DFT results

Ni2PdS6 (space group P21/c)
functional: r2SCAN+rVV10
formation energy: -0.33 eV per atom

Sr2NHF2 (space group P3m1)
functional: r2SCAN+rVV10
computed band gap: 3.30 eV

Li₅Al₂Mo₃O₁₀ (space group Cmc2₁)
functional: r2SCAN+U
formation energy: -2.40 eV per atom

natisite-type Li₂TiSiO₅, gap: HSE06, wavelength: 589, thickness: 500
functional: r2SCAN with independent particles and HSE06's gap, where absorption reaches 1 per μm
remark: by direct transitions alone, 0.51 eV above the indirect gap
photon energy at which absorption reaches 1 per μm: 5.76 eV

Lu3AlO6 (space group R3)
functional: r²SCAN
density: 8.93 g/cm³
energy above competing phases: 120 meV/atom
cohesive energy: 6.98 eV/atom

WSb₂O₆ (space group Fmm2)
functional: optB86b-vdW
formation energy: -1.82 eV per atom

CdS2O7 (space group C2/c)
functional: r²SCAN
density: 3.30 g/cm³
energy above competing phases: 11 meV/atom
cohesive energy: 4.09 eV/atom

NaInS₂ (space group P2)
functional: HSE
computed least direct gap: 1.39 eV

SbF₃ (space group Ama2)
functional: PBE+D3
density: 4.47 g/cm³
measured: density = 4.38 g/cm³ (orthorhombic, 298 K)

Na₂PdCl₄ (space group P4/mmm)
functional: r2SCAN+rVV10
magnetic moment: 0.00 μB per atom

Ca2NdMn6Si6 (space group I4/mmm)
functional: r²SCAN
formation energy: -0.54 eV per atom

CsGdS2 (space group R-3m)
functional: r²SCAN
volume: 29.9 Å³ per atom
measured: volume = 29.41 Å³/atom (293 K, diffraction)

Mn₂VO₄ (space group Pna2₁)
functional: r2SCAN+U
formation energy: -2.17 eV per atom

double perovskite Ba₂ZnWO₆
functional: r²SCAN
shear modulus: 61.9 GPa
Young's modulus: 162 GPa

ThTiO₄ (space group P2₁/c)
functional: HSE
computed least direct gap: 4.77 eV

Cs₂NaGaP₂ (space group Ibam)
functional: r2SCAN+rVV10
volume: 28.6 Å³ per atom

Sr₂Co₂NiSi₅ (space group P4mm)
functional: r²SCAN
remark: the magnetic order is undecided
largest atomic moment: 0.75 μB
magnetisation: 0.00 T
size of the spin polarisation at Fermi level: 0.0 %
lead of parallel spins over the best other order: -2 meV per magnetic atom

Li₉Sn₂Si (space group P3m1), compare: mixture
functional: BEEF-vdW
formation energy in BEEF-vdW: -0.304 eV per atom
spread of the formation energy over BEEF-vdW's ensemble: 0.084 eV per atom
spread of the energy above the mixture of its competing phases: 4 meV per atom
share of the ensemble in which it lies below the mixture of its competing phases: 0.0 %

GdSBr (space group P2₁/c)
functional: r2SCAN+D3
largest atomic moment: 6.97 μB
magnetisation: 0.00 T
lead of parallel spins over the best other order: -1 meV per magnetic atom

AgCuO₂ (space group C2/m)
functional: HSE
computed band gap: 0.86 eV

FeGaReO₆ (space group P4̄2₁m)
functional: r2SCAN+rVV10
formation energy: -1.82 eV per atom

Al₃BP₄ (space group P6₃mc)
functional: HSE
computed band gap: 1.71 eV

beta-BeO
functional: r²SCAN
magnetic moment: 0.00 μB per atom

Pb2BrCl3 (space group Pmn21)
functional: r²SCAN
electronic permittivity by r2SCAN: 4.80